Calculated properties

| Compound | Space group | Method | Remark | Formation energy [eV per atom] | measured |
|---|---|---|---|---|---|
| Al7Ti2 | #69 | HSE06 | doubtful: it includes the strain energy of another functional's geometry | -0.2 | - |
| NiCrW | #74 | r²SCAN | - | 0.2 | - |
| ZrWTe4 | #35 | OFR2 | doubtful: it includes the strain energy of another functional's geometry | -0.4 | - |
| Hg3Be2Se4Te | R3m | PBEsol | - | -0.3 | - |
| Al2CdO4 | #111 | r²SCAN | - | -2.6 | Al2CdO4 (Fd-3m): formation enthalpy = -1917 kJ/mol (298 K, Kubaschewski's thermochemical tables) |
| Cu2YbLiP2 | #164 | BEEF-vdW | doubtful: differences from other cells or methods may come from unequal k-meshes, smearings or other settings | -0.8 | - |
| ordered Rb0.4Na0.6Br | #12 | PBEsol | - | -1.7 | - |
| BAl2N2As | #156 | AM05 | doubtful: it includes the strain energy of another functional's geometry | -0.8 | - |
| NbCrP | P-62m | MACE-MPA-0 (machine-learned potential) | - | -0.8 | - |
| Li3AuS2 | R32 | r²SCAN | - | -1.0 | - |
| C18H12CuS12 | #2 | r²SCAN+D3(BJ) | - | 0.0 | - |
| CdPbHg4Se2Te4 | C2 | HSE06 | - | -0.3 | - |